compound & symmetry & system & theory & volume [Å³ per atom] & experiment \\
\hline
NaLiGe2Cl6 & R3 & - & vdW-DF2 & 27.0 & - \\
ordered Hf$_{0.5}$Zr$_{0.5}$S & Pmma & - & DFT-PBEsol & 16.8 & - \\
La2AsBr2 & P-3m1 & - & r2SCAN+D3(BJ) & 32.4 & - \\
ZrSiSe4 & I41/amd & - & DFT-HSE06 & 24.7 & - \\
CaCd$_{2}$P$_{2}$ & P$\bar{3}$m1 & (0001) in-plane biaxial strain of -1% & PET-MAD-S 1.6 (machine-learned potential) & 22.1 & unstrained CaCd2P2 (P-3m1): volume = 22.28 Å³/atom (diffraction) \\
La$_{2}$RuAlO$_{6}$ & R$\bar{3}$ & - & DFT-r2SCAN & 11.7 & - \\
Ni$_{5}$Cu$_{3}$ & Cmmm & - & EAM (force field) & 11.2 & - \\
Mn2Ni4PtPd & Pmmm & +0.75% biaxial strain in the (001) plane & HISS & 14.0 & - \\
Cr$_{2}$B & I4/mcm & -1% [001] uniaxial strain & DFT-PBEsol & 9.1 & unstrained Cr2B (I4/mcm): volume = 9.67 Å³/atom (diffraction) \\
Ta$_{3}$VNi$_{2}$ & Fmm2 & - & DFT-PBEsol & 14.6 & - \\
Si$_{4}$H$_{8}$N$_{2}$S$_{2}$ & C2/c & (100) in-plane biaxial strain of -3% & rVV10 & 13.2 & - \\
Ba$_{2}$OTe & P4/nmm & (001) in-plane biaxial strain of -3% & MACE-MPA-0+D3(BJ) (machine-learned potential) & 30.4 & unstrained Ba2OTe (P4/nmm): volume = 31.49 Å³/atom (200 K, diffraction) \\
Al$_{2}$GeS & I$\bar{4}$2d & under 4 GPa & DFT-HSE06 & 20.8 & - \\
BaAg$_{2}$InSe$_{4}$ & I$\bar{4}$2m & - & MS0 & 27.5 & - \\
PbHgSe$_{2}$ & P$\bar{3}$m1 & - & PET-OMAD-S (machine-learned potential) & 25.7 & - \\
Ba$_{2}$RuFeS$_{6}$ & Fm$\bar{3}$m & - & DFT-PBEsol & 20.4 & - \\
Co$_{4}$Cu$_{3}$ & I4/mmm & - & EAM (force field) & 11.4 & - \\
Lu2Mo2C3 & C2/m & - & DFT-PBEsol & 13.7 & - \\
Ag$_{2}$CuPO$_{4}$ & P1 & +0.8% [001] uniaxial strain & DFT-r2SCAN & 12.8 & - \\
SrMn$_{3}$O$_{4}$ & P4/mmm & - & MACE-MPA-0 (machine-learned potential) & 15.4 & - \\
cubic V$_{3}$Si & - & - & CHGNet 0.3.0 (machine-learned potential) & 13.0 & volume = 13.15 Å³/atom (diffraction) \\
GeCl$_{3}$ & R$\bar{3}$ & - & rev-vdW-DF2 & 30.3 & - \\
Fe$_{2}$CoAl$_{2}$Ga$_{2}$ & Fmmm & (001) in-plane biaxial strain of -1.5% & PET-OMAD-S (machine-learned potential) & 12.5 & - \\
TiTaV2C4 & C2/m & - & DFT-PBEsol & 9.6 & - \\
UO2Br & Cmcm & +0.8% uniaxial strain along [100] & rVV10 & 21.3 & unstrained UO2Br (Cmcm): volume = 20.63 Å³/atom (diffraction) \\
In$_{2}$Al$_{6}$As$_{7}$Bi & P3m1 & - & SCAN+rVV10 & 24.9 & - \\
TaCu$_{2}$ & Cmcm & - & PET-OMat-S (machine-learned potential) & 14.1 & - \\
MgHg$_{2}$Te$_{3}$ & Imm2 & - & PET-MAD-S 1.6 (machine-learned potential) & 34.9 & - \\
Hf$_{2}$ZrSiC$_{4}$ & P3m1 & ordered P3m1 structure with 10% unlike-atom pairs & DFT-PBEsol & 14.4 & - \\
Ru3Ni2Cu & P3m1 & - & DFT-PBEsol & 12.3 & - \\
MgLa2CrO6 & R-3 & +1.6% biaxial strain in the (0001) plane & DFT-r2SCAN & 12.0 & - \\
Cu$_{4}$PbGeS$_{4}$Se$_{2}$ & Cm & - & DFT-r2SCAN & 20.7 & - \\